* Ti7C3N4 (R3m, rhombohedral), zirconium on the titanium site (Zr_Ti) (site 6 of 7), 14.3% Zr: PBEsol density of electronic states g(E) within roughly 0.4 eV on either side of the Fermi level 0.306 states/eV per atom
* GeSi7C4 (P3m1, trigonal), neutral antisite germanium on the silicon sublattice (Ge_Si) (site 3 of 7), 36-atom cell: rev-vdW-DF2 density of electronic states g(E) within roughly 0.4 eV on either side of the Fermi level 0.191 states/eV per atom
* CSi3 (P3m1): PBEsol density of electronic states g(E) within roughly 0.4 eV on either side of the Fermi level 0.229 states/eV per atom
* CoNiSi4 (R-3m, rhombohedral): AM05 density of electronic states g(E) within roughly 0.4 eV on either side of the Fermi level 0.184 states/eV per atom
* MnFe2Ni5 (C222, orthorhombic): r2SCAN density of electronic states g(E) within roughly 0.4 eV on either side of the Fermi level 0.647 states/eV per atom, spin polarisation of the electronic states near the Fermi level -55.12 %, maximum atom-resolved spin moment 3.392 μB
* WMoGe2Si2 (Amm2, orthorhombic): PBEsol density of electronic states g(E) within roughly 0.4 eV on either side of the Fermi level 0.185 states/eV per atom
* Cu5NiAl2 (Pn-3m, cubic): r2SCAN density of electronic states g(E) within roughly 0.4 eV on either side of the Fermi level 0.351 states/eV per atom
* NiAl2O4 (Fd-3m): RPBE (remark: doubtful) density of electronic states g(E) within roughly 0.4 eV on either side of the Fermi level 0.416 states/eV per atom, spin polarisation of the electronic states near the Fermi level -99.99 %
* L12 Pd3Pt (Pm-3m, cubic): PBEsol (remark: doubtful) density of electronic states g(E) within roughly 0.4 eV on either side of the Fermi level 1.548 states/eV per atom
* ZrMoSe4 (P-6m2, hexagonal), tellurium on the selenium site (Te_Se) (next to 3 Zr), 1 in 16: WC (remark: doubtful: the average over energy may be far from the value at the Fermi level itself, and can even change the other way) density of electronic states g(E) within roughly 0.4 eV on either side of the Fermi level 0.286 states/eV per atom
* Pt (I4/mmm, tetragonal), under -1% of biaxial strain in the (001) plane: PBE (remark: doubtful) density of electronic states g(E) within roughly 0.4 eV on either side of the Fermi level 1.535 states/eV per atom
* MnCo7 (R-3m, rhombohedral), aluminum on the cobalt site (Al_Co) (site 1 of 4), 1 in 28: r2SCAN density of electronic states g(E) within roughly 0.4 eV on either side of the Fermi level 0.799 states/eV per atom, spin polarisation of the electronic states near the Fermi level -61.06 %, total spin moment m_s of the cell 62.54 μB, maximum atom-resolved spin moment 3.159 μB
* delta3-MoN, tin on the molybdenum site (Sn_Mo) (site 2 of 2), 12.5% Sn: PBEsol density of electronic states g(E) within roughly 0.4 eV on either side of the Fermi level 0.488 states/eV per atom
* PtSeTe (P3m1, trigonal), neutral antisite selenium on the tellurium sublattice (Se_Te), 27-atom cell: PBEsol (remark: doubtful) density of electronic states g(E) within roughly 0.4 eV on either side of the Fermi level 0.328 states/eV per atom
* L11 PtCu (R-3m, rhombohedral), neutral antisite copper on the platinum sublattice (Cu_Pt), 32-atom cell: PBE density of electronic states g(E) within roughly 0.4 eV on either side of the Fermi level 0.520 states/eV per atom
* Ca2InN (P2_1/m, monoclinic): PBE density of electronic states g(E) within roughly 0.4 eV on either side of the Fermi level 0.277 states/eV per atom
* Sr2CuAsO6 (Fm-3m, cubic): PBE density of electronic states g(E) within roughly 0.4 eV on either side of the Fermi level 0.549 states/eV per atom
* TaMo2ReS8 (Pmm2, orthorhombic), bromine on the sulfur site (Br_S) (next to 1 Mo and 2 Ta), 1 in 16: r2SCAN+rVV10 density of electronic states g(E) within roughly 0.4 eV on either side of the Fermi level 0.272 states/eV per atom
* TaMoCo4 (F-43m, cubic): r2SCAN density of electronic states g(E) within roughly 0.4 eV on either side of the Fermi level 1.536 states/eV per atom
* CoFe (R-3m, rhombohedral): PBEsol density of electronic states g(E) within roughly 0.4 eV on either side of the Fermi level 1.199 states/eV per atom, spin polarisation of the electronic states near the Fermi level -38.27 %, maximum atom-resolved spin moment 2.447 μB; vs experimental value: CoFe (Pm-3m): ordered moment = 2.8 μB (for Fe, ordered alloy, approximate, neutron diffraction and magnetization)
* NbWTe4 (Cm), I substituting for Te (site 2 of 4), 1 in 24: LDA (remark: doubtful: the average over energy may be far from the value at the Fermi level itself, and can even change the other way) density of electronic states g(E) within roughly 0.4 eV on either side of the Fermi level 0.437 states/eV per atom
* Ga2BiSb (P4mm, tetragonal): LDA density of electronic states g(E) within roughly 0.4 eV on either side of the Fermi level 0.323 states/eV per atom, energy relative to the composition-weighted average of GaBi and GaSb in their P4/nmm forms 1.560 meV atom⁻¹
* IrCo2Pt3 (P-3m1, trigonal), palladium on the platinum site (Pd_Pt) (next to 3 Co, 3 Ir and 6 Pt), 16.7% Pd: PBEsol density of electronic states g(E) within roughly 0.4 eV on either side of the Fermi level 1.234 states/eV per atom, spin polarisation of the electronic states near the Fermi level -34.43 %, total spin moment m_s of the cell 8.389 μB, maximum atom-resolved spin moment 1.880 μB
* HfZrAs4 (Pmn2_1, orthorhombic): PBEsol density of electronic states g(E) within roughly 0.4 eV on either side of the Fermi level 0.171 states/eV per atom
* WMoAl10 (P312), neutral W-on-Al antisite (site 5 of 5), 36-atom cell: WC density of electronic states g(E) within roughly 0.4 eV on either side of the Fermi level 0.253 states/eV per atom
* Li2CdPd (Fm-3m), In substituting for Cd, 12.5% In: AM05 (remark: doubtful) density of electronic states g(E) within roughly 0.4 eV on either side of the Fermi level 0.318 states/eV per atom
* Au4PbSiP2Sb2 (Amm2, orthorhombic): r2SCAN density of electronic states g(E) within roughly 0.4 eV on either side of the Fermi level 0.351 states/eV per atom
* Pt5S3Se7 (P3m1, trigonal): r2SCAN+rVV10 density of electronic states g(E) within roughly 0.4 eV on either side of the Fermi level 0.240 states/eV per atom
* B3N2P (P3m1), neutral B vacancy (next to 3 N), 24-atom cell: r2SCAN density of electronic states g(E) within roughly 0.4 eV on either side of the Fermi level 0.194 states/eV per atom
* Li (R-3m, rhombohedral): WC density of electronic states g(E) within roughly 0.4 eV on either side of the Fermi level 0.479 states/eV per atom, intraband plasma frequency ω_p (isotropic average) 6.766 eV, intraband plasma energy for polarisation parallel to the basal plane 6.771 eV, unscreened plasma frequency along c 6.755 eV, directionally averaged resistivity–mean free path product 9.378 10⁻¹⁶ Ω m², resistivity–mean free path product in the basal plane 9.366 10⁻¹⁶ Ω m²; vs experimental value: Li (Im-3m): plasma energy = 6.4 eV (by fitting optical data), plasma energy = 6.4 eV (Drude fit to optical data)
* η2-AlCu (C2/m, monoclinic), gallium on the aluminum site (Ga_Al) (next to 3 Al and 8 Cu), 20% Ga: PBE+D3(BJ) density of electronic states g(E) within roughly 0.4 eV on either side of the Fermi level 0.209 states/eV per atom
* BaPbNb2O6 (P4/mmm, tetragonal): r2SCAN density of electronic states g(E) within roughly 0.4 eV on either side of the Fermi level 0.277 states/eV per atom